Simulation summary

[PBEsol] AuGaTe3 (P-1): volume = 28.8 Å³/atom
[TM] Mg2LaCd3 (Amm2): volume = 23.8 Å³/atom
[r²SCAN+SOC] La2BiTe (I4_1/amd): volume = 35.5 Å³/atom
[PET-OMat-S (machine-learned potential)] V2GaC MAX phase: volume = 12.0 Å³/atom
[PBEsol] Co4PtNi (Pmm2): volume = 11.3 Å³/atom
[PET-OMat-S (machine-learned potential)] CoAsO4 (Imma): volume = 10.8 Å³/atom
[HSE06] H2MnOCl2 (Pnma): volume = 16.5 Å³/atom; vs experiment: volume 16.02 Å³/atom (298 K, diffraction)
[HSE06] Hg4N2ICl (P63/mmc): volume = 27.4 Å³/atom
[r2SCAN] Hf8Al3GaS2 (P1): volume = 19.0 Å³/atom
[PET-OMAD-S (machine-learned potential)] KHS (Pmc2_1): volume = 30.4 Å³/atom
[r2SCAN] ScPdP (P-62m): volume = 15.8 Å³/atom
[r2SCAN] Ti2CO (P4/mmm): volume = 9.9 Å³/atom
[PBEsol] Rb2AuCuTe2 (C2/m): volume = 37.9 Å³/atom
[PBEsol] RaBiSbO6 (C2): volume = 17.2 Å³/atom
[PET-OMat-S (machine-learned potential)] Pd2CuAl3 (P-3m1): volume = 14.1 Å³/atom
[r2SCAN] Sr3PtGa3Ge2 (P-62m): volume = 22.8 Å³/atom
[PBEsol] YCo2In (Pmma): volume = 17.2 Å³/atom
[HSEsol] BaLaSb (I4/mmm): volume = 37.2 Å³/atom
[PBEsol] NaZnCdInS4 (Cm): volume = 23.8 Å³/atom
[SOGGA] TaRh3 (P63/mmc): volume = 14.1 Å³/atom; vs experiment: TaRh3 (Pm-3m): volume 14.38 Å³/atom (diffraction)
[HSE06] Cs3BAs2 (C2/c): volume = 40.1 Å³/atom
[r2SCAN] Ni7PdCu4Sn4 (Pmmm): volume = 13.3 Å³/atom
[PBEsol] In2Ga3Sb5 (I-4m2): volume = 30.9 Å³/atom
[rVV10] GeSbTe3 (R3m): volume = 31.9 Å³/atom